First-principles data

Task: estimate the r²SCAN result for BaCr2OS2 [P4/mmm].
Answer: E_form -1.67 eV atom⁻¹

Task: estimate the r²SCAN result for Nb4Co2C [Fd-3m].
Answer: crystallographic density D_x 8.35 g/cc, formation energy ΔE_cp relative to the most competing phases 25 meV atom⁻¹, energy of cohesion 6.41 eV atom⁻¹ and DOS at the Fermi level 0.72 per eV per atom

Q: What does HSEsol give for TlAlSiTe4 [I222]?
A: The magnetic moment per atom is 0.00 Bohr magnetons per atom.

Q: What does r2SCAN+rVV10 give for LiYbF4 [I41/a]?
A: The G-modulus is 34 GPa and the E is 92 GPa.

Q: What does r2SCAN+rVV10 give for Na2WTcO6 [P21/c]?
A: The E_form is -2.16 eV atom⁻¹.

Task: estimate the HSE result for TlCaF3 [R3m].
Answer: calculated E_g 5.79 eV

Task: estimate the r²SCAN result for Cu2SiSe3 [Cc].
Answer: E_form -0.36 eV atom⁻¹

Task: estimate the r²SCAN result for KNi5 [P6/mmm].
Answer: calculated E_g 0.00 eV

Task: estimate the r2SCAN+U result for CoGeO2(OH)2 [Fdd2].
Answer: E_form -1.44 eV atom⁻¹

Task: estimate the HSE result for RbNaO2 [P63/mmc].
Answer: calculated smallest direct gap 3.25 eV

Task: estimate the r2SCAN+U result for LiMnCl3 [C2/m].
Answer: E_form -1.78 eV atom⁻¹

Task: estimate the r²SCAN result for Li2MnSiO4 [I-42m].
Answer: volume per atom 10.3 A^3/atom
When Li2MnSiO4 (Pmn21) is measured, the volume is 10.52 Å³/atom (295 K, diffraction).

Task: estimate the r²SCAN result for Tl4PbO3 [R3m].
Answer: volume per atom 23.0 A^3/atom

Q: What does r2SCAN+U+rVV10 give for CrSbF8 [C2/c] (remark: the magnetic order is undecided)?
A: The magnetic moment per atom is 0.30 Bohr magnetons per atom.

Q: What does G0W0 with the Bethe-Salpeter equation (from r2SCAN) give for antifluorite Rb2Se [Fm-3m] (remark: estimated for the indirect exciton, with the direct one at 3.44 eV)?
A: The calculated E_g^opt (G0W0+BSE) is 3.13 eV.

Q: What does r2SCAN+U give for K3Mg2Ti2F13 [Immm]?
A: The E_form is -3.58 eV atom⁻¹.